crystal, symmetry, case, theory, remark, result, observed
Hf2ZrC2N, P3m1, -1.2% biaxial strain in the (0001) plane, DFT (PBE), -, mean density of states in a window of roughly ±0.2 eV centred on EF 0.168 states/eV per atom; strain energy 6.369 meV per atom; direction-averaged in-plane stress σip (positive for tension) -6.836 GPa, -
PtPb4, P4/nbm, -1.5% biaxial strain in the (100) plane, DFT (PBEsol), -, mean density of states in a window of roughly ±0.2 eV centred on EF 0.483 states/eV per atom; strain energy 2.781 meV per atom; direction-averaged in-plane stress σip (positive for tension) -1.183 GPa, -
CaGe2, P63mc, -, DFT-LDA, -, mean density of states in a window of roughly ±0.2 eV centred on EF 0.117 states/eV per atom, -
cubic Hf4CN3, Pm-3m, "+1% biaxial strain in the (001) plane, other dimensions held", r²SCAN+rVV10, -, mean density of states in a window of roughly ±0.2 eV centred on EF 0.263 states/eV per atom, -
alpha-Sn, -, +0.8% uniaxial strain along [001], PBE+D3(BJ), -, mean density of states in a window of roughly ±0.2 eV centred on EF 0.065 states/eV per atom; strain energy 0.288 meV per atom; tension-positive uniaxial stress 0.309 GPa, -
tetragonal CuTaCo2, P4/mmm, -, r²SCAN+rVV10, -, mean density of states in a window of roughly ±0.2 eV centred on EF 0.460 states/eV per atom; average Fermi velocity 3.645 10⁵ m/s; degree of spin polarisation around EF -11.91 %; largest atomic spin magnetic moment 0.790 μB, -
tetragonal Th3Si2, P4/mbm, "+2% biaxial strain in the (100) plane, other dimensions held", DFT (PBEsol), -, mean density of states in a window of roughly ±0.2 eV centred on EF 0.869 states/eV per atom; strain energy 13.79 meV per atom; direction-averaged in-plane stress σip (positive for tension) 4.186 GPa, -
orthorhombic ordered Sn0.5Si1.5GeC, Pmm2, +0.75% uniaxial strain along [010], DFT-LDA, -, mean density of states in a window of roughly ±0.2 eV centred on EF 0.227 states/eV per atom, -
orthorhombic Ba3Al2Si2, Immm, -, DFT (r2SCAN), -, mean density of states in a window of roughly ±0.2 eV centred on EF 0.408 states/eV per atom, -
hexagonal NiPt, P-6m2, -, DFT (PBE), -, mean density of states in a window of roughly ±0.2 eV centred on EF 1.816 states/eV per atom; degree of spin polarisation around EF -76.64 %; largest atomic spin magnetic moment 0.858 μB, "Ni0.5Pt0.5 (alloy, Fm-3m): ordered moment 0.28 μB (for Ni, magnetic diffuse neutron scattering)"
orthorhombic CoNiGeSi, Pmn2_1, -, DFT (PBEsol), -, mean density of states in a window of roughly ±0.2 eV centred on EF 0.347 states/eV per atom, -
hexagonal Sr2Ag2AsBi, P-6m2, -, DFT (PBE), doubtful, mean density of states in a window of roughly ±0.2 eV centred on EF 0.056 states/eV per atom, -